Simulation summary

SrPtAs₂ (#63); r²SCAN; ΔEf: -0.93 eV atom⁻¹
Fe₁₃Ge₃ (#221), substitutional iridium impurity at the iron site (site 2 of 4), on 1 of 26 sublattice sites; BEEF-vdW (remark: doubtful: it includes the strain energy of another functional's geometry); substitutional energy: 0.11 eV
RuI3 (P63/mcm), neutral I-on-Ru antisite, 24-atom cell; r2SCAN+D3(BJ); DOS near EF (about ±0.4 eV): 0.679 states/eV per atom
MgMn2Rh3 (P4/mmm), Cd substituting for Mg, 1 in 4; r²SCAN (remark: doubtful); total magnetization of the cell: 32.9 Bohr magnetons
ordered Cd₀.₂₅Hg₀.₅Zn₀.₂₅S (#121), (1 0 0) slab, film 8.6 angstroms in thickness; HSE06; electron affinity: 5.04 eV
wolframite-type ScNbO₄, substitutional gallium impurity at the niobium site, on 1 of 4 sublattice sites; HSE06; calculated max. energy gap near EF: 2.727 eV; calculated energy gap between occupied and unoccupied states: 1.794 eV; total magnetization of the cell: 2 Bohr magnetons; maximum local spin moment: 0.720 Bohr magnetons [experiment: undoped ScNbO4 (monoclinic wolframite-type, P2/c): band gap = 4.8 eV (powder, UV-vis diffuse reflectance)]
ordered Ga₀.₆Al₀.₄P₀.₈Sb₀.₂ (#44), (0 1 0) slab, film 7.9 angstroms in thickness; MVS; electron affinity: 4.17 eV
TaSnSSe₃ (#156), substitutional bismuth impurity at the sulfur site, on 1 of 4 sublattice sites; r2SCAN+D3(BJ); substitutional energy: 2.38 eV